According to PET-MAD-S 1.6+D3(BJ) (machine-learned potential), ZnCd₃Cl₆Br₂ (P3m1) has a G_H of 11.03 GPa, a modulus of elasticity (Hill average) of 28.63 GPa, a C11 of 59.31 GPa, a C12 of 27.06 GPa, a C13 of 10.22 GPa and a C33 of 25.55 GPa. At the SevenNet-l3i5 (machine-learned potential) level, CoCu (P6̄m2) shows a G_H of 67.54 GPa, a modulus of elasticity (Hill average) of 182.0 GPa, a C11 of 291.4 GPa, a C12 of 172.7 GPa, a C13 of 117.0 GPa and a C33 of 396.2 GPa. At the DFT (PBEsol) level, C-type lutetium pyrosilicate shows a G_H of 66.04 GPa and a modulus of elasticity (Hill average) of 173.3 GPa. Experimentally, it has a Young's modulus of 178 GPa. At the PET-OMat-S (machine-learned potential) level, In3AlGa2P3As3 (P31m) shows a G_H of 31.85 GPa, a modulus of elasticity (Hill average) of 80.94 GPa, a highest phonon frequency at q = 0 for the cell used in the calculation of 345.2 1/cm, an InGaPAs–InAlPAs mixing energy (P3m1 endmembers as reference) of 0.598 meV atom⁻¹, a polycrystalline Poisson's ratio ν (Hill average) of 0.270 and a theoretical Vickers hardness (H_v, empirical model) of 4.810 GPa. According to PET-MAD-S 1.6 (machine-learned potential), SnSi₂N₄ (Pm) has a G_H of 79.93 GPa, a modulus of elasticity (Hill average) of 204.5 GPa, a highest phonon frequency at q = 0 for the cell used in the calculation of 1015 1/cm, a polycrystalline Poisson's ratio ν (Hill average) of 0.279, a theoretical Vickers hardness (H_v, empirical model) of 12.07 GPa and a polycrystalline longitudinal sound velocity of 7.584 km/s. According to GFN1-xTB (tight binding), zinc-blende Si₀.₅Ge₀.₅ (F4̄3m) has a G_H of 39.22 GPa, a modulus of elasticity (Hill average) of 100.5 GPa, a C11 of 114.5 GPa, a C12 of 57.31 GPa, a C44 of 48.47 GPa and a polycrystalline Poisson's ratio ν (Hill average) of 0.281. According to WC, c-silicon has a G_H of 61.09 GPa, a modulus of elasticity (Hill average) of 150.6 GPa, a C11 of 156.1 GPa, a C12 of 62.96 GPa, a C44 of 73.25 GPa and a polycrystalline Poisson's ratio ν (Hill average) of 0.233. In the lab, it shows a shear modulus of 66.2 GPa, a Young's modulus of 160 GPa (roughly), a C11 of 165.8 GPa (cubic, 298 K), a C12 of 63.94 GPa (cubic, single crystal, 298 K), a C44 of 79 GPa (298 K) and a Poisson's ratio of 0.27 (diamond, single crystal, 300 K). According to DFT (PBEsol), ordered HgTe₀.₅S₀.₅ (P4̄m2) (remark: doubtful) has a G_H of 10.72 GPa, a modulus of elasticity (Hill average) of 29.97 GPa, a polycrystalline Poisson's ratio ν (Hill average) of 0.399, a polycrystalline longitudinal sound velocity of 2.855 km/s, a S-wave velocity of the polycrystalline material of 1.173 km/s and a Debye temperature from elastic wave velocities of 127.3 K. According to PET-OMat-S (machine-learned potential), In₃Al₂GaN₆ (Cm) has a G_H of 79.09 GPa, a modulus of elasticity (Hill average) of 201.1 GPa, a highest phonon frequency at q = 0 for the cell used in the calculation of 706.8 1/cm, an InGaN₂–InAlN₂ mixing energy (Cm endmembers as reference) of -1.615 meV atom⁻¹, a polycrystalline Poisson's ratio ν (Hill average) of 0.271 and a theoretical Vickers hardness (H_v, empirical model) of 11.94 GPa. At the MACE-MPA-0 (machine-learned potential) level, Zn₄Ge₂SnSiN₈ (P1) shows a G_H of 85.94 GPa, a modulus of elasticity (Hill average) of 219.3 GPa and a highest phonon frequency at q = 0 for the cell used in the calculation of 780.0 1/cm. According to PET-OMat-S (machine-learned potential), zinc-blende gallium arsenide (F4̄3m) has a G_H of 38.44 GPa, a modulus of elasticity (Hill average) of 94.70 GPa, a C11 of 95.22 GPa, a C12 of 40.68 GPa, a C44 of 48.38 GPa and a polycrystalline Poisson's ratio ν (Hill average) of 0.232. Experiment gives it a shear modulus of 46.6 GPa, a Young's modulus of 116 GPa, a C11 of 119 GPa (zincblende, 300 K, recommended value), a C12 of 53.8 GPa (zincblende, 300 K, recommended value), a C44 of 59.4 GPa (at room temperature, on a single crystal) and a Poisson's ratio of 0.25. At the PET-MAD-S 1.6 (machine-learned potential) level, CaGa₂GeTe (P6₃mc) shows a G_H of 28.69 GPa, a modulus of elasticity (Hill average) of 71.32 GPa, a C11 of 92.09 GPa, a C12 of 26.25 GPa, a C13 of 25.36 GPa and a C33 of 79.21 GPa. At the SevenNet-0+D3(BJ) (machine-learned potential) level, HfZrSn₂S₈ (Pm) shows a G_H of 20.80 GPa, a modulus of elasticity (Hill average) of 52.83 GPa and a polycrystalline Poisson's ratio ν (Hill average) of 0.270. According to SevenNet-0 (machine-learned potential), KLi₄TaO₅ (P1̄) has a G_H of 40.43 GPa, a modulus of elasticity (Hill average) of 100.5 GPa, a highest phonon frequency at q = 0 for the cell used in the calculation of 774.2 1/cm, a polycrystalline Poisson's ratio ν (Hill average) of 0.243, a polycrystalline longitudinal sound velocity of 5.222 km/s and a S-wave velocity of the polycrystalline material of 3.042 km/s. According to PET-OMAD-S (machine-learned potential), Ga₄Al₄PNSb₆ (I4̄2m) has a G_H of 29.02 GPa, a modulus of elasticity (Hill average) of 74.68 GPa, a highest phonon frequency at q = 0 for the cell used in the calculation of 443.8 1/cm, a Ga₂Al₂PSb₃–Ga₂Al₂NSb₃ mixing energy (P4̄m2 endmembers as reference) of -24.70 meV atom⁻¹, a polycrystalline Poisson's ratio ν (Hill average) of 0.287 and a theoretical Vickers hardness (H_v, empirical model) of 4.382 GPa. According to RPBE, RbHgF₃ (Pm3̄m) has a G_H of 16.66 GPa, a modulus of elasticity (Hill average) of 45.34 GPa, a C11 of 94.77 GPa, a C12 of 33.99 GPa, a C44 of 10.88 GPa and a polycrystalline Poisson's ratio ν (Hill average) of 0.361.